Computed values

formula; space group; theory; remark; result; measured
PuSi; Fm-3m; hybrid DFT (HSE06); not the ground state; cell volume per atom 25.4 Å3/atom; PuSi (Pnma): volume 21.85 Å³/atom (diffraction)
ZrHf2GeO8; Cm; DFT-PBEsol; -; calculated smallest valence-to-conduction band gap at the same k-point 4.001 eV; -